According to r2SCAN+rVV10, Cl2GeSe (space group Pnna, no. 52) has a bulk elastic modulus of 7 GPa.

According to r2SCAN+rVV10, B2MgO8Si2 (space group P-1, no. 2) has a volume per atom of 8.6 Å^3/atom.

At the r²SCAN level, an ordered Ta0.5Nb0.5(211) slab (space group Pm-3m, no. 221) shows a γ_surf of 2.69 J m⁻².

At the r²SCAN level, a Cd2Sn3Sr3(010) slab (space group Cmcm, no. 63) (remark: on (010), next to Sn and Sr) shows a kinetic barrier to dissociation of surface-bound H2 with the r2SCAN meta-GGA of 0.65 eV, an energy barrier for dissociating gaseous H2 on the surface (r²SCAN) of 0.554 eV, a r2SCAN energy of H2 fragments coadsorbed on neighboring sites of 0.42 eV and an energy of the H2 dissociation transition state with the r2SCAN functional of 0.55 eV.

At the r²SCAN level, an ordered Mg0.2Cd0.8O(001) slab (space group I4/m, no. 87) shows an ionization potential of 4.94 eV.

At the r²SCAN level, a neutral manganese monovacancy in Mn11Pd21 (space group P4/mmm, no. 123) shows a total magnetic moment change ΔM upon vacancy formation of 5.77 Bohr magnetons.

According to r²SCAN, a Nb6Ni7(0001) slab (space group R-3m, no. 166) has a γ_surf of 2.32 J m⁻².

According to r2SCAN0, Cs3O3Pr (space group C2/m, no. 12) (remark: 4f levels left out) has a calculated Eg^dir of 4.28 eV.

At the r2SCAN+rVV10 level, F6SbTe2 (space group P-1, no. 2) shows a calculated band gap of 1.57 eV.

At the r²SCAN level, HfN (space group P63/mmc) shows a ΔHf of -1.77 eV atom⁻¹. Experimentally, HfN (B1, Fm-3m) has a formation enthalpy of -88.2 kcal/mol (298 K).

At the a Pourbaix diagram (r2SCAN, with tabulated energies of ions and oxides) level, Mg5Pr (space group P6/mmm, no. 191) (pH: 7) shows an energy above the Pourbaix hull at pH = 7 and E = 0 V of 4.49 eV atom⁻¹, a fraction of atoms, not counting oxygen and hydrogen, that pass into solution or the gas phase at pH 7 and a potential of 0 V of 100 % and a volume of O-bearing solid corrosion products normalized to the volume of material consumed (pH 7, 0 V) of 0.0.

At the LDA level, N20Nb15V (space group Cm, no. 8) shows a modulus of rigidity (G) of 181 GPa and an E of 454 GPa.

At the r²SCAN level, a bcc elemental iron(110) slab shows a γ_surf of 2.52 J m⁻². In experiments on Fe (Im-3m), the mean surface energy is 2.17 J/m².

At the r²SCAN level, CaGeO8P2 (space group C2/c, no. 15) shows a modulus of rigidity (G) of 62 GPa and an E of 152 GPa.

At the r2SCAN+rVV10 level, Sr3NiZn2 (space group Pnma) shows a ΔHf of -0.12 eV atom⁻¹.

At the RPBE level, Pd16B3 (space group C2/c) shows an E_ads(H) from RPBE of -0.39 eV, a ΔE_OH* (RPBE) of -0.23 eV and a relative adsorption energy Ead(H) − Ead(OH) at the RPBE level of -0.16 eV.